MACE-MPA-0 (machine-learned potential) predicts that LiCdO2 in R-3m has a ΔH_f of -1.18 eV/atom.

DFT-PBEsol gives zinc blende CdS a ΔH_f of -0.63 eV/atom. When CdS (F-43m) is measured, the formation enthalpy is -147.6 kJ/mol (powder, 298 K, oxide melt drop solution calorimetry).

DFT-PBE predicts that NaLiCo2O4 in C2/m has a ΔH_f of -1.40 eV/atom.

SevenNet-0+D3(BJ) (machine-learned potential) predicts that a sheet of BiSbSe2Te in P2/m (1 layer) has a ΔH_f of -0.20 eV/atom.

WC gives Hf2TiC2O in I4/mmm (remark: doubtful: it includes the strain energy of another functional's geometry) a ΔH_f of -1.60 eV/atom.

DFT-PBEsol gives Ga3AsSb2 in Cmc2_1 a ΔH_f of -0.16 eV/atom.

DFT-PBE gives Li4HfZrO6 in C2 a ΔH_f of -2.80 eV/atom.

DFT-r2SCAN predicts that YScNb2O8 in P2 has a ΔH_f of -3.44 eV/atom.

PBEsol+D3(BJ) predicts that Ga2AlNAs2 in I-4m2 (remark: doubtful: it includes the strain energy of another functional's geometry) has a ΔH_f of -0.17 eV/atom.

r²SCAN+rVV10 predicts that RbKSeBr3Cl3 in R3m (remark: doubtful: it includes the strain energy of another functional's geometry) has a ΔH_f of -1.30 eV/atom.

DFT-PBEsol predicts that Li2CO3 in C2/m has a ΔH_f of -1.86 eV/atom. In the lab, Li2CO3 (C2/c) shows a formation enthalpy of -1215.9 kJ/mol (298 K).

DFT-r2SCAN gives beta-Zn2V2O7 in C2/m a ΔH_f of -2.25 eV/atom.

SCAN predicts that Ta3Nb2C5 in R-3m (remark: doubtful: it includes the strain energy of another functional's geometry) has a ΔH_f of -0.63 eV/atom.

DFT-PBEsol gives FePd2Co3Ni3 in P31m a ΔH_f of 0.04 eV/atom.

DFT-PBE predicts that Hf2GeSiO8 in I-4 (remark: doubtful: it includes the strain energy of another functional's geometry) has a ΔH_f of -2.79 eV/atom.

DFT-PBEsol gives NaSbSeTe in R3m a ΔH_f of -0.54 eV/atom.

PET-OMAD-S (machine-learned potential) gives Lu4Se3S in Pm-3m a ΔH_f of -1.55 eV/atom.

PET-MAD-S 1.6+D3(BJ) (machine-learned potential) gives InGa2Al2As5 in R3m a ΔH_f of -0.47 eV/atom.

SevenNet-0 (machine-learned potential) gives β-K2SO4-type Ba2SiO4 a ΔH_f of -3.02 eV/atom. When Ba2SiO4 (Pnma) is measured, the formation enthalpy is -2284.9 kJ/mol, or -3.383 eV/atom (298 K).

DFT-PBEsol gives MgSnSi2O6 in C2/c a ΔH_f of -2.56 eV/atom.

PBE+SOC predicts that rock salt PbSe in Fm-3m (remark: doubtful: it includes the strain energy of another functional's geometry) has a ΔH_f of -0.52 eV/atom. In the lab, it shows a formation enthalpy of -102.9 kJ/mol (298 K).

DFT-PBEsol gives ZrTa2C3 in P-3m1 a ΔH_f of -0.80 eV/atom.

DFT-r2SCAN gives HfGeSi4N8 in I-4 (remark: doubtful: it includes the strain energy of another functional's geometry) a ΔH_f of -1.07 eV/atom.

DFT-PBEsol predicts that Bi2Se2IBr in Pmn21 has a ΔH_f of -0.56 eV/atom.